Simulation summary

## D022 NbAl3 (space group I4/mmm)
BEEF-vdW results
V/N: 16 A^3/atom

## plattnerite (PbO2)
LAK results
ΔHf: -0.9 eV per atom
measured: formation enthalpy -276.6 kJ/mol, or -0.9556 eV/atom (tetragonal, 293 K)

## monoclinic La2MgTiO6 (space group P21/c)
DFT (r2SCAN) results
ΔHf: -3.6 eV per atom

## zircon-type YAsO4 (space group I41/amd)
B3LYP results
lattice parameter a: 7.121 Å
unit cell dimension c: 6.345 Å
measured: a = 7.039, c = 6.272 Å (chernovite, single crystal)

## pyrite-type PtSb2 (space group Pa-3)
optB86b-vdW results
lattice parameter a: 6.517 Å
measured: a = 6.44 Å (pyrite type)

## monoclinic Li2In2GeSe6 (space group Cc)
DFT-PBEsol results
ΔHf: -0.7 eV per atom

## AlB2-type HfB2
vdW-DF2 results
aggregate shear modulus: 212 GPa
polycrystalline Young's modulus E: 487 GPa
Poisson's ratio of a randomly oriented polycrystal: 0.151
elastic stiffness coefficient c11: 543 GPa
elastic stiffness coefficient c12: 73.5 GPa
elastic stiffness coefficient c13: 119 GPa
measured: shear modulus 228 GPa, Young's modulus 500 GPa (AlB2 type), Poisson's ratio 0.12 (298 K)

## grossular (Ca3Al2Si3O12)
AM05 results
V/N: 10 A^3/atom
measured: volume 10.39 Å³/atom (293 K, diffraction)

## monoclinic Ca5(BO3)3F (space group Cm)
DFT-PBEsol results
V/N: 12 A^3/atom
measured: volume 12.59 Å³/atom (diffraction)

## pyrochlore Y2Ti2O7 (space group Fd-3m)
r²SCAN+D4 results
V/N: 12 A^3/atom
measured: volume 11.70 Å³/atom (293 K, diffraction)

## orthorhombic LiClO4 (space group Pnma)
DFT-PBEsol results
ΔHf: -0.7 eV per atom
measured: formation enthalpy -91 kcal/mol (298 K)

## hexagonal Hf5Sn3 (space group P63/mcm)
PBE0 results
lattice parameter a: 8.409 Å
unit cell dimension c: 5.705 Å
measured: a = 8.391, c = 5.823 Å (diffraction)

## orthorhombic Tl3PS4 (space group Pnma)
MS2 results
calculated minimum direct energy gap: 2.30 eV
measured: band gap 2.0 eV (from S K emission and absorption edges, error 0.2 eV, X-ray emission and absorption)

## CrB-type NbB
r²SCAN0 results
ΔHf: -1.0 eV per atom

## elpasolite Cs2AgBiCl6
DFT-PBEsol results
aggregate shear modulus: 10.0 GPa
polycrystalline Young's modulus E: 27.1 GPa
Poisson's ratio of a randomly oriented polycrystal: 0.350
elastic stiffness coefficient c11: 48.5 GPa
elastic stiffness coefficient c12: 20.8 GPa
elastic stiffness coefficient c13: 20.8 GPa
measured: C11 42.8 GPa (single crystal, 293 K, Brillouin light scattering), C12 21.2 GPa (single crystal, 293 K, Brillouin light scattering)

## alpha-NaVO3
vdW-DF-cx results
V/N: 14 A^3/atom
measured: NaVO3 (Cc): volume 13.74 Å³/atom (diffraction)

## NASICON-type RbTi2(PO4)3
vdW-DF3-opt2 results
lattice parameter a: 8.349 Å
unit cell dimension c: 23.744 Å
measured: a = 8.29, c = 23.53 Å (295 K, diffraction)

## C15 LaAl2
revTPSS results
aggregate shear modulus: 49.7 GPa
polycrystalline Young's modulus E: 121 GPa
Poisson's ratio of a randomly oriented polycrystal: 0.220
elastic stiffness coefficient c11: 151 GPa
elastic stiffness coefficient c12: 33.1 GPa
elastic stiffness coefficient c13: 33.1 GPa
measured: C11 144 GPa

## monoclinic NaNiO2
DFT (LDA) results
calculated minimum direct energy gap: 0.35 eV

## GdAgGe (space group P-62m)
RPBE results
ΔHf: -0.6 eV per atom

## orthorhombic Sr2Si5N8 (space group Pmn21)
rev-vdW-DF2 results
V/N: 12 A^3/atom

## orthorhombic GdPd (space group Cmcm)
BEEF-vdW results
V/N: 24 A^3/atom
measured: volume 22.41 Å³/atom (diffraction)

## brucite Mg(OH)2 (space group P-3m1)
revTPSS results
bulk modulus B: 48 GPa
measured: bulk modulus 39.6 GPa (brucite (CdI2-type, trigonal), 300 K, synchrotron powder X-ray diffraction under pressure)

## VOCl (space group Pmmn), on the r2SCAN+U+rVV10 structure
B3LYP results
calculated minimum direct energy gap: 3.25 eV
measured: optical gap 2.1 eV (roughly, at an unstated temperature, by optical absorption, on thin flakes)

## rock salt LiH
DFT (r2SCAN) results
cohesive energy (Ec): 2.42 eV per atom
measured: cohesive energy 467.56 kJ/mol (standard enthalpy of atomisation at 298 K)

## rock salt RbF
rev-vdW-DF2 results
remark: without LO-TO splitting
highest optical phonon frequency at Γ: 157 cm-1
measured: highest zone-centre phonon 156 cm⁻¹ (far-infrared reflection)

## tetragonal SrAuSi3 (space group I4mm)
BLYP results
V/N: 21 A^3/atom

## cubic RhSb3 (space group Im-3)
revPBE+D3 results
aggregate shear modulus: 56.2 GPa
polycrystalline Young's modulus E: 142 GPa
Poisson's ratio of a randomly oriented polycrystal: 0.267
elastic stiffness coefficient c11: 197 GPa
elastic stiffness coefficient c12: 54.6 GPa
elastic stiffness coefficient c13: 54.6 GPa

## β-FeSi2
DFT (r2SCAN) results
V/N: 12 A^3/atom
measured: volume 12.54 Å³/atom (diffraction)

## CrB (space group Cmcm)
BLYP results
ΔHf: -0.4 eV per atom
measured: formation enthalpy -75.4 kJ/mol (orthorhombic)

## Ta2AlC MAX phase
rev-vdW-DF2 results
lattice parameter a: 3.084 Å
unit cell dimension c: 13.894 Å
measured: a = 3.07, c = 13.8 Å (MAX phase)

## ZrIrSn (space group P-62c)
optB88-vdW results
V/N: 19 A^3/atom
measured: ZrIrSn (P-62m): volume 18.88 Å³/atom (diffraction)